carbon (C) (No. 227), -0.8% uniaxial deformation along [001] | PBE+D4 | V/N: 5.6 Å^3/atom [measured: unstrained C (Fd-3m): volume 5.67 Å³/atom (diffraction)]
cubic Laves phase lanthanum dialuminide (No. 227) | PBEsol | V/N: 21.8 Å^3/atom
BaSrCl4 (No. 123) | PET-OMAD-S (machine-learned potential) | V/N: 29.6 Å^3/atom
wurtzite ZnTe (P63mc), +0.8% uniaxial strain along [0001] | PET-OMAD-S+D3(BJ) (machine-learned potential) | V/N: 27.1 Å^3/atom [measured: unstrained ZnTe (P63mc): volume 27.59 Å³/atom (diffraction)]
anatase titanium(IV) oxide (No. 141), under an applied pressure of 7.5 GPa | PBEsol | V/N: 10.9 Å^3/atom [measured: TiO2 (I41/amd) at ambient pressure: volume 12.01 Å³/atom (diffraction)]
AlB2-type yttrium diboride, under biaxial strain of -3.6% in the (0001) plane | MACE-MPA-0 (machine-learned potential) | V/N: 11.3 Å^3/atom [measured: unstrained YB2 (P6/mmm): volume 11.98 Å³/atom (diffraction)]
β-W-type Nb3In | PET-OMAD-S (machine-learned potential) | V/N: 18.2 Å^3/atom [measured: volume 18.64 Å³/atom (diffraction)]
hcp yttrium | r²SCAN | V/N: 33.4 Å^3/atom [measured: volume 33.18 Å³/atom (diffraction)]
Zr2CB (No. 164) | r²SCAN | V/N: 13.8 Å^3/atom
t-zirconium(IV) oxide, under biaxial strain of +2% in the (001) plane | rigid-ion Morse (force field) (remark: doubtful) | V/N: 11.4 Å^3/atom [measured: unstrained ZrO2 (P42/nmc): volume 11.13 Å³/atom (diffraction)]
Hf3TiN4 (No. 123) | PBEsol | V/N: 11.0 Å^3/atom
GeSi3 (No. 156), under biaxial strain of +1.6% in the (0001) plane | GFN1-xTB (tight binding) | V/N: 23.1 Å^3/atom
KI (Fm-3m), at 3 GPa | PBEsol | V/N: 36.6 Å^3/atom [measured: KI (Fm-3m) at ambient pressure: volume 43.78 Å³/atom (diffraction)]
molybdenum diphosphide (MoP2) (No. 191) | PBEsol | V/N: 13.5 Å^3/atom
IrPt (No. 123) | PET-OMAD-S (machine-learned potential) | V/N: 14.5 Å^3/atom
Ti4C3N (Pm-3m) | PBEsol | V/N: 9.7 Å^3/atom
LaRu2Ge2 (No. 139) | PBEsol | V/N: 18.3 Å^3/atom
rutile rhodium(IV) oxide | vdW-DF-cx | V/N: 10.3 Å^3/atom
KYS2 (No. 166), under an applied pressure of 2 GPa | PBEsol | V/N: 24.0 Å^3/atom [measured: KYS2 (R-3m) at ambient pressure: volume 25.54 Å³/atom (293 K, diffraction)]
ScTiN2 (No. 129), (2+2) SL | PBE | V/N: 10.5 Å^3/atom
calcite-type gallium orthoborate (No. 167) | LDA | V/N: 8.4 Å^3/atom [measured: volume 8.53 Å³/atom (100 K, diffraction)]
YScTa2O8 (No. 3) | LDA | V/N: 11.5 Å^3/atom
dinickel silicide (Ni2Si) (No. 139) | LDA | V/N: 11.7 Å^3/atom [measured: Ni2Si (P63/mmc): volume 10.22 Å³/atom (diffraction)]
rock-salt LiCl (Fm-3m) | PBE | V/N: 17.0 Å^3/atom [measured: volume 17.00 Å³/atom (diffraction)]
Ti2CuAl (P3m1) | r²SCAN | V/N: 15.4 Å^3/atom
MgBNi3 (No. 221) | PBEsol | V/N: 11.2 Å^3/atom
beta-plumbic oxide | PBEsol | V/N: 14.2 Å^3/atom [measured: volume 13.88 Å³/atom (diffraction)]
fluorite-type platinum dialuminide | r²SCAN | V/N: 17.2 Å^3/atom [measured: volume 17.20 Å³/atom (diffraction)]
dipotassium telluride (K2Te) (No. 225) | PBEsol+D3 | V/N: 43.2 Å^3/atom [measured: volume 45.15 Å³/atom (diffraction)]
α-Ti (P63/mmc) | optB88-vdW | V/N: 17.0 Å^3/atom [measured: volume 17.66 Å³/atom (diffraction)]
Heusler HfNi2Al | r²SCAN | V/N: 13.7 Å^3/atom
B1 yttrium monosulphide | PBE | V/N: 21.1 Å^3/atom [measured: volume 20.65 Å³/atom (diffraction)]